Calculated properties

According to r2SCAN meta-GGA, H₅KNa₂Zn in #71 (-0.5% isotropic strain within the (001) plane) has a unit-cell parameter a of 3.632 Å, a b lattice parameter of 5.751 Å, a c-axis length of 11.01 Å, a density ρ of 2.246 g/cc, a mean nearest-neighbour distance of 2.070 Å and a shortest K–X distance (X in the first shell) of 2.771 Å.
At the GGA-PBEsol level, BeSn₂Te₄Zn in #12 shows a lowest optical phonon frequency at Γ (imaginary shown as negative) of -55.18 1/cm.
According to PBEsol+DMFT, Pd₂PtV in #123 has a largest long-lived d-shell local moment in the paramagnetic state of 1.471 μ_B, a maximum equal-time d-shell moment of 2.297 μ_B and a quasiparticle mass renormalization of 2.287.
According to r2SCAN+SOC, InZrF5 in Imm2 (remark: doubtful) has a hole effective mass mh* harmonically averaged over directions of 1.607 m_e.
According to GGA-PBEsol, Ba2AgP in R-3m has a Debye temperature from elastic wave velocities of 162.8 K.
According to HSE06 hybrid DFT, InMgRhTi in #216 (lattice fixed to that of MgTiRhAl) has a calculated smallest valence-to-conduction band gap at the same k-point of 1.857 eV.
At the r2SCAN meta-GGA level, Al₂GaN₂P in #156 shows an E_f of -0.70 eV atom⁻¹.
According to HLE17, WReS3Se in P3m1 has a calculated band gap Eg of 0.00 eV.
At the B3PW91 level, h-BN in #194 (+3.6% uniaxial deformation along [1-100]) shows a calculated smallest valence-to-conduction band gap at the same k-point of 6.132 eV. As measured, BN (hexagonal (layered), P63/mmc) has a smallest direct gap of 6.42 eV (film, 300 K, photocurrent excitation spectroscopy).
According to r2SCAN meta-GGA, CoCu₂NPd in #123 (-4.5% (001) biaxial strain, out-of-plane dimension fixed) (remark: without LO-TO splitting) has a maximum zone-center phonon frequency (no LO-TO splitting) of 711 1/cm.
At the HSE06 hybrid DFT level, BaO₃ in #41 (under an applied pressure of 7.5 GPa) (remark: without LO-TO splitting) shows a maximum zone-center phonon frequency (no LO-TO splitting) of 997 1/cm.
According to r2SCAN meta-GGA, CdGa₄O₈Zn in #12 (+3.6% shear, axes [001] and [010]) (remark: without LO-TO splitting) has a maximum zone-center phonon frequency (no LO-TO splitting) of 701 1/cm.